r²SCAN+D3(BJ) gives monoclinic Sr<sub>2</sub>SbSnAs [P2<sub>1</sub>/m, no. 11] (remark: doubtful: it includes the strain energy of another functional's geometry) an enthalpy of formation of -1.0 eV/atom. DFT (PBEsol) predicts that tetragonal hafnium tin selenide HfSnSe [P4/nmm, no. 129] (remark: doubtful) has a mean density of states in a window of roughly ±0.2 eV centred on E<sub>F</sub> of 0.262 states/eV per atom. DFT (PBEsol) predicts that VMn3 [Pm-3m] has a softest optical mode frequency at q = 0 (negative if unstable) of 153.9 cm⁻¹. r²SCAN+D3(BJ)-ATM gives LaRu2GeP [I4mm] (+1% biaxial strain in the (001) plane) a mean density of states in a window of roughly ±0.2 eV centred on E<sub>F</sub> of 0.405 states/eV per atom, an E<sub>strain</sub> of 3.363 meV atom⁻¹ and a ⟨σ<sub>∥</sub>⟩ (tension positive) of 3.072 GPa. DFT (PBEsol) predicts that HfMn2Pt9 [P-3m1] has a C13 of 162.9 GPa, a C33 of 419.7 GPa, a C44 of 88.32 GPa, a largest atomic spin magnetic moment of 3.850 Bohr magnetons, a ν (Hill average) of 0.320 and a polycrystalline longitudinal sound velocity of 4.520 km/s. r2SCAN meta-GGA gives CsLi2TeI [I4mm] an enthalpy of formation of -1.4 eV/atom. r2SCAN meta-GGA gives tetragonal cesium magnesium antimonide CsMg<sub>4</sub>Sb<sub>3</sub> [P4/mmm, no. 123] a m<sub>e</sub>* of 0.36 mₑ. DFT (PBEsol) predicts that Ti3VGa2N2 [P3m1] has an enthalpy of formation of -1.2 eV/atom. rVV10 gives monoclinic manganese vanadium sulfide MnV<sub>2</sub>S<sub>6</sub> [C2/m, no. 12] a mean density of states in a window of roughly ±0.2 eV centred on E<sub>F</sub> of 0.394 states/eV per atom, a spin polarization near the Fermi level of -40.71 % and a largest atomic spin magnetic moment of 1.768 Bohr magnetons. DFT (PBEsol) predicts that monoclinic Sn<sub>2</sub>Mg<sub>2</sub>Se<sub>3</sub>Te [Cm, no. 8] (-2% biaxial strain in the (100) plane) (remark: without LO-TO splitting) has a highest Γ-point phonon frequency of 242 cm⁻¹. r2SCAN meta-GGA gives orthorhombic tantalum zirconium titanium nitride Ta<sub>2</sub>ZrTiN<sub>4</sub> [Cmmm, no. 65] (remark: doubtful: the k-mesh, or the interpolation on it, may be too coarse) a mean density of states in a window of roughly ±0.2 eV centred on E<sub>F</sub> of 0.379 states/eV per atom. BEEF-vdW predicts that orthorhombic intermetallic RuRh [Pmma, no. 51] has a mean density of states in a window of roughly ±0.2 eV centred on E<sub>F</sub> of 1.256 states/eV per atom and an average band velocity magnitude at E<sub>F</sub> of 3.756 10⁵ m/s. PET-OMAD-S+D3(BJ) (machine-learned potential) gives trigonal hafnium titanium tin oxide HfTiSnO<sub>6</sub> [P312, no. 149] (at 3 GPa) a V/N of 11 Å^3/atom. r2SCAN meta-GGA gives GaAl4SbAs4 [Imm2] (at 6 GPa) a softest optical mode frequency at q = 0 (negative if unstable) of 56.71 cm⁻¹. N12 predicts that cubic indium telluride InTe [Fm-3m, no. 225] (-2% uniaxial strain along [111]) has a V/N of 29 Å^3/atom. In the lab, unstrained InTe (Fm-3m) shows a volume of 29.22 Å³/atom (diffraction). r2SCAN meta-GGA predicts that rhombohedral Cd<sub>7</sub>S<sub>5</sub>Se<sub>2</sub> [R3m, no. 160] has a m<sub>e</sub>* of 0.13 mₑ. DFT-LDA gives FeGe2 [I4/mcm] (-2.4% uniaxial strain along [001]) a magnetization M of 0.4 μ_B/atom. PET-OMAD-S (machine-learned potential) gives fluorite-type PtAl2 [Fm-3m] (-2.4% uniaxial strain along [001]) (remark: without LO-TO splitting) a highest Γ-point phonon frequency of 319 cm⁻¹. BEEF-vdW gives rhombohedral intermetallic PtAl<sub>4</sub> [R-3m, no. 166] a c-axis resistivity scaling figure of merit (ρ<sub>0λ</sub>) of 8.680 10⁻¹⁶ Ω m². HISS+SOC gives rock-salt HfC (+1% biaxial strain in the (111) plane) a theoretical E<sub>gap</sub> of 0.0 eV. r²SCAN+rVV10 predicts that In3Al5P6Sb2 [R3m] has a mean density of states in a window of roughly ±0.4 eV centred on E<sub>F</sub> of 0.062 states/eV per atom. r2SCAN meta-GGA predicts that monoclinic Pd<sub>2</sub>Rb<sub>4</sub>AsP<sub>3</sub> [Pm, no. 6] (remark: doubtful) has a m<sub>e</sub>* of 0.96 mₑ. PET-MAD-S 1.6 (machine-learned potential) predicts that Nb3Au [Cmmm] has an enthalpy of formation of -0.1 eV/atom. r2SCAN meta-GGA gives tetragonal intermetallic MoCr<sub>8</sub> [I4/mmm, no. 139] a mean density of states in a window of roughly ±0.2 eV centred on E<sub>F</sub> of 0.590 states/eV per atom.